First-principles data

compound & symmetry & system & measured & method & remark & volume [Å³ per atom] \\
\hline
Mo4S3Se3Te2 & Pm & -1% equibiaxial strain in (001) & - & PBE+D3(BJ) & - & 19 \\
PbCdS2 & P3m1 & - & - & r2SCAN & - & 30 \\
Mn3Ga & Pm & -0.75% equibiaxial strain in (001) & - & SevenNet-l3i5 (machine-learned potential) & doubtful & 12 \\
Ta5Nb3C8 & R-3m & - & - & MACE-MPA-0 (machine-learned potential) & - & 11 \\
GeSi7 & Amm2 & +1% uniaxial strain along [001] & - & CHGNet 0.3.0 (machine-learned potential) & - & 21 \\
body-centered cubic lithium & - & - & volume 21.63 Å³/atom (293 K, diffraction) & SevenNet-0 (machine-learned potential) & - & 20 \\
Hg5SeTe4 & R3m & - & - & r2SCAN & - & 34 \\
Ti3Nb2C2N3 & R3m & +2.25% biaxial strain in the (0001) plane & - & SCAN & - & 11 \\
zinc-blende GaP & F-43m & -1% biaxial strain in the (110) plane & unstrained GaP (F-43m): volume 20.24 Å³/atom (diffraction) & GFN1-xTB (tight binding) & - & 22 \\
Pd2Ni7Sn3 & P3m1 & - & - & PBEsol & - & 13 \\
CdHfAs2 & R3m & at a pressure of 1 GPa & - & PBE & - & 28 \\
PtNiV2O6 & Pbam & - & - & PBE+U & - & 11 \\
Sn2Si4C5Ge & P3m1 & +3% biaxial strain in the (0001) plane & - & PET-OMat-S (machine-learned potential) & - & 15 \\
Na3As-type lithium phosphide & - & - & volume 14.63 Å³/atom (167 K, diffraction) & MS2 & - & 14 \\
ScInN2 & R-3m & +3% [1-100] uniaxial strain & - & PBE & - & 12 \\
ScIn2AlN4 & Cmmm & - & - & PET-OMAD-S (machine-learned potential) & - & 11 \\
LaYCuS4 & I4mm & at a pressure of 10 GPa & - & PET-MAD-S 1.6 (machine-learned potential) & - & 19 \\
CsCu2Cl3 & Cmcm & - & volume 26.35 Å³/atom (diffraction) & r2SCAN & - & 26 \\
39R-SiC & R3m & - & SiC (P3m1): volume 10.33 Å³/atom (diffraction) & PET-MAD-S 1.6 (machine-learned potential) & - & 10 \\
Pt3Ni3Si2 & Pmmm & - & - & PBE & - & 13 \\
WVN2 & P4/mmm & - & - & SevenNet-l3i5 (machine-learned potential) & - & 10 \\
CuGaS2 (copper gallium sulfide) & P3m1 & - & CuGaS2 (I-42d): volume 18.72 Å³/atom (diffraction) & PET-OMat-S (machine-learned potential) & - & 19 \\
Si2Ge5C & P3m1 & - & - & MACE-MPA-0 (machine-learned potential) & - & 20 \\
PdCu5Sn2 & Pm & -1% [100] uniaxial strain & - & PBEsol & - & 14 \\